Simulation summary

ordered Sc0.875Al0.125N (space group C2/m), uniaxially strained by +0.5% along [010] by PBEsol → lattice constant a 13.64 Å, lattice constant b 3.143 Å, lattice constant c 10.36 Å, density 4.339 g/cm³, mean distance to the nearest neighbour 2.188 Å, shortest distance from N to its first shell of neighbours 2.147 Å
Ga5Al3Se8 (space group P3m1), +2% biaxial strain in the (0001) plane, other dimensions held by HSE06@PBE → calculated band gap 1.63 eV
Mn3CoP4O16 (space group Pm) by r²SCAN → largest spin moment on one atom 3.750 μB
FePtNi2 (space group Pmma) by PBEsol → magnetic moment 1.20 μB/atom
FeZn5O6 (space group Cm) by PBE → density 5.338 g/cm³, mean distance to the nearest neighbour 1.992 Å, lattice constant a 12.04 Å, lattice constant b 3.279 Å, lattice constant c 7.825 Å, β of the conventional cell 105.3 °
InCu7O4 (space group P2/m), -1.5% biaxial strain in the (100) plane by MACE-MPA-0 (machine-learned potential) → energy relative to the unstrained cell 0.947 meV/atom, mean in-plane stress, positive in tension -0.687 GPa
TiTaNi2Si4 (space group P2/m) by r²SCAN → density of states within about 0.2 eV of the Fermi level 0.486 states/eV per atom
rutile-type ruthenium dioxide by AM05 (remark: doubtful: it includes the strain energy of another functional's geometry) → formation energy -1.01 eV/atom [experimental value: formation enthalpy -72.8 kcal/mol (298 K)]
SrMnIn2 (space group P4/nmm) by PBE → density of states within about 0.2 eV of the Fermi level 0.808 states/eV per atom, largest spin moment on one atom 3.444 μB
LiTaF3 (space group P63/mmc) by PBE (remark: without LO-TO splitting) → highest zone-center phonon 564 cm-1
Mn3Co4 (space group R-3m) by MEAM (force field) → bulk modulus 176 GPa
niobium pentoxide (space group P2/m) by GW (G0W0@PBEsol) → calculated band gap 2.86 eV [experimental value: band gap 3.1 eV (monoclinic, powder, diffuse reflectance spectroscopy)]
ordered Hf0.5Ti0.5N (space group P4/mmm) by PBEsol → elastic constant C13 110.7 GPa, elastic constant C33 655.9 GPa, elastic constant C44 143.6 GPa, Poisson's ratio (Hill average) 0.238, longitudinal speed of sound in a polycrystal 7.283 km/s, transverse speed of sound in a polycrystal 4.268 km/s
TaVS5 (space group P21/m) by PBEsol → calculated smallest direct gap 0.858 eV
ordered Ga0.5Al0.5N (space group R3m), +3% isotropic strain within the (11-20) plane by r²SCAN → lowest optical phonon at the zone centre (negative if imaginary) 182.5 cm⁻¹
ordered HgS0.8Te0.2 (space group I-4m2) by PET-MAD-S 1.6 (machine-learned potential) → lowest optical phonon at the zone centre (negative if imaginary) 18.47 cm⁻¹
ordered HfS1.2Se0.8 (space group P-3m1), P-3m1 ordered phase, 20% dissimilar pairs by LDA (remark: doubtful: it includes the strain energy of another functional's geometry) → energy relative to the P3m1 order 0.005 meV/atom
In2PCl (space group P-6m2) by LDA → calculated band gap 0.61 eV
greenockite (cadmium sulfide), +1% isotropic strain within the (10-10) plane by Stillinger-Weber (force field) → lowest optical phonon at the zone centre (negative if imaginary) 95.18 cm⁻¹
InGa7Se7S (space group P3m1), +2.25% [1-100]/[0001] shear strain by PET-OMAD-S+D3(BJ) (machine-learned potential) → energy relative to the unstrained cell 0.433 meV/atom, shear stress 0.267 GPa
LaYTe6 (space group Amm2), +0.8% biaxial strain in the (001) plane by PBE+D3(BJ) → energy relative to the unstrained cell 1.701 meV/atom, mean in-plane stress, positive in tension 1.125 GPa
WSnS2Te2 (space group Imm2), -0.5% isotropic strain within the (100) plane by PET-OMat-S (machine-learned potential) → volume 29.7 Å³/atom
barium calcium tungstate (space group I4/m) by HSE06 → calculated smallest direct gap 4.276 eV [experimental value: band gap 3.6 eV (powder, diffuse reflectance)]
ordered NbAs0.5P0.5 (space group Imm2) by PBE → longest distance from As to its first shell of neighbours 2.629 Å